With HSE03, we obtain for Ga$_{3}$Au$_{6}$Nb$_{2}$Ta in Cmmm, #65 an average volume per atom of 17.1 Å³ per atom.

With LDA, we obtain for InTi$_{3}$B in Pm$\bar{3}$m, #221 an average volume per atom of 15.3 Å³ per atom.

Calculations on Ca$_{3}$Sr$_{3}$GeO$_{8}$ in C2/m, #12 (-1.5% biaxial strain parallel to (001)) with rigid-ion Morse (force field) yield an average volume per atom of 15.1 Å³ per atom.

With PBEsol, we obtain for CoPd3 in Pm-3m an average volume per atom of 13.7 Å³ per atom.

With HSE06, we obtain for RhPtW in I4mm, #107 an average volume per atom of 14.7 Å³ per atom.

With AM05, we obtain for Zr$_{2}$SrBaO$_{6}$ in I$\bar{4}$2m, #121 an average volume per atom of 14.2 Å³ per atom.

With rVV10, we obtain for SiAsS in P$\bar{1}$, #2 (uniaxially strained by +2.4% along [100]) an average volume per atom of 23.9 Å³ per atom.

With PBEsol, we obtain for RhFe$_{2}$Ta in I4/mmm, #139 an average volume per atom of 13.3 Å³ per atom.

With vdW-DF-cx, we obtain for BiSbSe$_{2}$Te in P2$_{1}$/m, #11 (at a pressure of 3 GPa) an average volume per atom of 27.4 Å³ per atom.

With HSE06, we obtain for ZnAgPd$_{2}$ in P4/mmm, #123 an average volume per atom of 15.2 Å³ per atom.

Calculations on PtV$_{3}$N in Pm$\bar{3}$m, #221 with HSE06 yield an average volume per atom of 11.7 Å³ per atom.

With mBEEF, we obtain for V$_{2}$TaSiC$_{4}$ in P3m1, #156 an average volume per atom of 11.7 Å³ per atom.

With vdW-DF-cx, we obtain for MnPtBr6 in R-3 an average volume per atom of 24.4 Å³ per atom.

Calculations on AlCu$_{2}$ in C2/m, #12 with r2SCAN yield an average volume per atom of 12.5 Å³ per atom.

Experimentally, Rh3Nb (Pm-3m) has a volume of 14.43 Å³/atom (diffraction). Calculations on L12 Rh$_{3}$Nb with WC yield an average volume per atom of 14.4 Å³ per atom.

Calculations on Rb3CrO3F3 in R3 with CHGNet 0.3.0+D3(BJ) (machine-learned potential) yield an average volume per atom of 18.4 Å³ per atom.